Computed values

## CaGaSnH (P3m1)
r²SCAN results
remark: without LO-TO splitting
top optical phonon: 1337 cm-1

## WS₂ (P2₁/c, No. 14), -3% [001] uniaxial strain
AM05 results
volume: 16.3 Å³/atom
measured: unstrained WS2 (R3m): volume 17.74 Å³/atom (diffraction)

## Pb5SeTe4 (I4/mmm)
HSE06 results
calculated band gap: 0.94 eV

## CrSnO4 (P21/c)
r²SCAN results
net moment: 0.00 μB/atom

## S (Pm-3m)
PBE+D3(BJ) results
volume: 16.5 Å³/atom
measured: S (Fddd): volume 25.76 Å³/atom (298 K, diffraction)

## Ti (Fm-3m)
GGA-PBE results
lattice constant a: 4.113 Å
density: 4.568 g/cm³
mean distance to the nearest neighbour: 2.909 Å
shortest distance from Ti to another atom: 2.909 Å
measured: Ti (fcc, Fm-3m): a = 4.116 Å (film, nanostructure, nanocrystalline, ECR plasma sputtered on NaCl, X-ray and electron diffraction); Ti (α, hexagonal close-packed, P63/mmc): density 4.51 g/cm³ (298 K)

## NbP (P-6m2, No. 187)
GGA-PBE results
volume: 16.0 Å³/atom

## LaBi2O4Cl (P4/mmm), on the lattice of YBi2O4Cl
GGA-PBEsol results
elastic constant C13: 56.69 GPa
elastic constant C33: 130.2 GPa
elastic constant C44: 28.24 GPa
Poisson's ratio (Hill average): 0.316
longitudinal speed of sound in a polycrystal: 4.365 km/s
transverse speed of sound in a polycrystal: 2.262 km/s

## Mn₂BiSbO₆ (R3, No. 146)
GGA-PBE results
lattice constant a: 5.597 Å
lattice constant c: 14.09 Å
density: 6.991 g/cm³
mean distance to the nearest neighbour: 2.034 Å

## NiSi (Pmmn, No. 59), -2.4% (100) biaxial strain
GGA-PBEsol results
density of states within about 0.2 eV of the Fermi level: 0.280 states/eV per atom
mean Fermi velocity: 5.699 10⁵ m/s
energy relative to the unstrained cell: 6.822 meV/atom
mean in-plane stress, positive in tension: -3.621 GPa

## Co₂Pt₄Ge₃ (Amm2, No. 38)
r²SCAN results
net moment: 0.28 μB/atom

## ScAgTl₄H₈ (Cmmm, No. 65)
PET-MAD-S 1.6 (machine-learned potential) results
lowest optical phonon at the zone centre (negative if imaginary): -492.0 cm⁻¹

## Sn₃HfS₃Se₅ (Pm, No. 6)
HSE06 results
remark: doubtful: the step to a band edge, which was taken from another method's bands, may not hold here
calculated smallest direct gap: 0.806 eV

## AuPO₂ (R-3m, No. 166)
GGA-PBE results
volume: 13.4 Å³/atom

## AlBN₂ (P-6m2, No. 187)
r²SCAN+rVV10 results
calculated smallest direct gap: 3.538 eV

## MgZnO2 (P3m1), -1% biaxial strain in the (0001) plane
LDA results
hole mass (harmonic mean over directions): 0.890 m_e
energy relative to the unstrained cell: 1.662 meV/atom
mean in-plane stress, positive in tension: -2.204 GPa